[DFT (r2SCAN)] β-PdCu (remark: doubtful): density of states within about 0.2 eV of the Fermi level = 0.573 states/eV per atom
[MEAM (force field)] 8H-silicon carbide, -1% biaxial strain in the (0001) plane: volume = 10.2 Å³ per atom [measured: unstrained SiC (8-layer polytype, P63mc): volume 10.34 Å³/atom (diffraction)]
[DFT-PBEsol] Ti3Hg (Pm-3m): elastic constant C44 = 68.03 GPa, Poisson's ratio (Hill average) = 0.315, longitudinal speed of sound in a polycrystal = 4.886 km/s, transverse speed of sound in a polycrystal = 2.539 km/s, elastic Debye temperature = 329.4 K
[DFT-PBE] TaCo (Pm-3m) (remark: not the ground state): bulk modulus = 212 GPa